Computed values

Task: estimate the HSE result for the (10-11) Fe2Sb3 surface [R-3c, #167] (5.2 Å film).
Answer: total magnetic moment per atom 0.96 μ_B/atom

In experiments on RbCoCl3 (P63/mmc), a = 6.93, c = 5.951 Å (1.5 K, neutron powder diffraction).
Task: estimate the GGA-PBEsol result for RbCoCl3 [P63/mmc].
Answer: cell length a 6.921 angstrom and c-axis lattice parameter 5.749 angstrom

Q: What does HISS give for the Cu_Zn[0] defect in Cu2Hf3Zn3 [P-62m, #189] (24-atom cell)?
A: The D(E) averaged from about 0.4 eV below to about 0.4 eV above EF is 0.549 states/eV per atom.

Q: What does r²SCAN+D3(BJ)-ATM give for the B_Si defect in wurtzite-derived BeN2Si (1 in 16) (remark: doubtful: the cell isn't fully relaxed)?
A: The theoretical maximum bandgap in the neighbourhood of the Fermi energy is 5.736 eV and the theoretical gap between the highest occupied and lowest unoccupied levels is 0.000 eV.